crystal & symmetry & theory & result & experiment \\
\hline
Al1 N1 Ti2 & No. 194 & HSEsol & lattice constant a 2.942 Å; lattice constant c 13.490 Å & a = 2.987 Å (powder, X-ray diffraction) \\
Ta3N5 & Cmcm & BEEF-vdW & lattice constant a 3.897 Å; lattice constant b 10.323 Å; lattice constant c 10.362 Å & a = 3.886, b = 10.212, c = 10.262 Å (diffraction, on the paper's own axes) \\
Li2BeF4 & R-3 & r²SCAN & lattice constant a 13.257 Å; lattice constant c 8.856 Å & a = 13.281, c = 8.888 Å (X-ray diffraction) \\
In4 Te3 & No. 58 & MS2 & lattice constant a 12.725 Å; lattice constant b 15.384 Å; lattice constant c 4.484 Å & a = 12.749 Å (single crystal, single-crystal X-ray diffraction, on the paper's own axes) \\